DFT results

ZnIn2SnO6 (Ibca, no. 73) / r²SCAN+rVV10 / magnetic moment 0.00 μB/atom
B11O3S9 (P3, no. 143) / r²SCAN+rVV10 / magnetic moment 0.00 μB/atom
BaAgZnO3 (Cm, no. 8) / r²SCAN / magnetic moment 0.00 μB/atom
Cu5BeTe8Cl8 (Ibam) / optB86b-vdW (remark: the magnetic order is undecided) / largest atomic moment 0.38 μB / magnetisation 0.02 T
Au2SbI (C2/m, no. 12) / r²SCAN / volume 31.2 Å³/atom
Y2Fe3Ir (R-3m) / r²SCAN / density 8.69 g/cm³ / cohesive energy 5.23 eV/atom / states at Fermi level 0.399 per eV per atom
GaTi2SiN5 (C2/m, no. 12) / r²SCAN / density 4.56 g/cm³ / energy above competing phases 135 meV/atom / cohesive energy 5.76 eV/atom
CrFe2P3 (P21/c, no. 14) / r²SCAN / shear modulus 126 GPa / Young's modulus 297 GPa
Ba2CuInS4 (P21) / r²SCAN / density 4.27 g/cm³ / energy above competing phases 82 meV/atom / cohesive energy 4.25 eV/atom
BiOF (Pbcm, no. 57) / HSE06 / calculated least direct gap 4.41 eV [measured: BiOF (P4/nmm): band gap = 3.93 eV (powder, diffuse reflectance)]
MgZnS2 (I-42d, no. 122), (110) surface plane / r²SCAN / surface energy 0.61 J/m2
CoMoN2 (P63/mmc, no. 194) / r²SCAN / formation energy -0.35 eV/atom
Sr3LaWN5 (P21/c) / r²SCAN / density 5.91 g/cm³ / energy above competing phases 37 meV/atom / cohesive energy 5.34 eV/atom
SrNb (Cmcm, no. 63) / r²SCAN / magnetic moment 0.00 μB/atom
Mn6Fe17O32 (P2/m, no. 10) / r²SCAN+U / magnetic moment 0.91 μB/atom
trirutile Ta2VO6, start: HSE06 / G0W0 from HSE06 / band gap by G0W0 from HSE06 1.50 eV / least direct gap within one spin by G0W0 from HSE06 1.50 eV / splitting of the conduction edge between the spins by G0W0 from HSE06 0.00 eV / splitting of the valence edge between the spins by G0W0 from HSE06 0.00 eV